Si2AsP, neutral arsenic vacancy (V(As)) (site 3 of 3) in a sheet, 36-atom supercell
functional: GGA-PBE
height difference Δz between the highest and lowest atoms: 4.909 Å
mean outward relaxation of the nearest neighbours around the defect: -0.195 Å
largest atomic shift in the host crystal: 0.530 Å

Al2PAs (space group R3m)
functional: PBE+D3(BJ)
theoretical E_gap: 1.42 eV

Na3Cl2I (space group P-3m1), neutral Cl vacancy, 24-atom cell
functional: HSE
theoretical largest gap near EF: 2.241 eV
theoretical HOMO-LUMO gap: 0.422 eV
total magnetic moment per cell: 1 μB
max. atomic spin moment ms: 0.012 μB

Al4Ga2As3I3 (space group Cm)
functional: r²SCAN+rVV10
remark: doubtful: it includes the strain energy of another functional's geometry
mixing enthalpy with respect to Cm Ga2AsI and Cm Al2AsI: 9.241 meV/atom

A-type Ce2O3 (0001), slab thickness = 17.8 Å
functional: MACE-MPA-0 (machine-learned potential)
γ_surf: 0.65 J m-2

Hf3TiO8 (space group Fmm2), substitutional tantalum impurity at the hafnium site (Ta(Hf)) (4-fold site), on 1 of 6 sublattice sites
functional: PBE0
theoretical HOMO-LUMO gap: 0.000 eV
total magnetic moment per cell: 1 μB
max. atomic spin moment ms: 0.447 μB

Cu2Sb-type MnAlGe (100), slab thickness = 7.7 Å
functional: DFT-LDA
theoretical E_gap: 0.00 eV
observed: bulk MnAlGe (P4/nmm): band gap 0 eV (metallic, no gap)

In2AlAs3 (100) (space group I-4m2), slab thickness = 4.2 Å
functional: GGA-PBEsol
γ_surf: 0.53 J m-2

bismuthinite (Bi2S3) (space group Pnma), two-dimensional structure, thickness of 2 layers
functional: DFT-LDA
theoretical direct band gap: 1.250 eV
observed: Bi2S3 (Pnma): smallest direct gap 1.7 eV (electrodeposited film)

C11b Cr2Al (100) (space group I4/mmm), slab thickness = 7.3 Å
functional: GGA-PBEsol
remark: doubtful
γ_surf: 3.16 J m-2

SrCaTi2O6 (space group Fm-3m)
functional: GGA-PBEsol
cell volume per atom: 11.6 Å^3/atom

HfTiO4 (010) (space group Pc), slab thickness = 5.3 Å
functional: GGA-PBEsol
IP: 8.01 eV

Au2S3 (010) (space group Fdd2), slab thickness = 10.6 Å
functional: PBE+D4
electron affinity (EA): 4.86 eV

NaLiCu2Se2 (space group P4mm)
functional: GGA-PBEsol
GH: 18.99 GPa
E_VRH: 48.87 GPa
elastic stiffness c11: 102.8 GPa
elastic stiffness c12: 12.45 GPa

Al5InGa2N6As2 (space group Imm2)
functional: r²SCAN+rVV10
remark: doubtful: it includes the strain energy of another functional's geometry
formation energy per atom: -0.79 eV atom⁻¹

BeCd4Se2Te3 (010) (space group Cm), slab thickness = 6.5 Å
functional: HSE06@PBE
theoretical E_gap: 2.34 eV

Li2AsPSe4 (space group P1)
functional: GGA-PBE
formation energy per atom: -0.54 eV atom⁻¹

AgAl (space group P-6m2), neutral Al vacancy, under +0.8% of biaxial strain in the (0001) plane, 36-atom cell
functional: GGA-PBEsol
mean outward relaxation of the nearest neighbours around the defect: -0.033 Å
largest atomic shift in the host crystal: 0.065 Å

Y2InGaAl2N6 (space group P1), neutral nitrogen vacancy (V(N)) (site 1 of 6), 36-atom supercell
functional: GGA-PBE
total magnetic moment per cell: 1 μB
max. atomic spin moment ms: 0.053 μB

Ga3PAsSb (11-20) (space group P3m1), slab thickness = 6.1 Å
functional: GGA-PBEsol
IP: 5.00 eV

MgZn3Cl8 (space group P1)
functional: HSE06@PBE
theoretical largest gap near EF: 5.806 eV
theoretical HOMO-LUMO gap: 5.806 eV

Ta3NbS8 (space group C2/m), neutral sulfur vacancy (V(S)) (site 1 of 4), 24-atom supercell
functional: optB88-vdW
density of states within about 0.4 eV of the Fermi energy: 0.473 states/eV per atom

Ga3AlN2P2 (space group Cm)
functional: r²SCAN+D3(BJ)
average electron effective mass: 0.17 m_0

Mg3Zn2O5 (100) (space group C2/m), slab thickness = 17.3 Å
functional: GGA-PBE
work function φ: 5.31 eV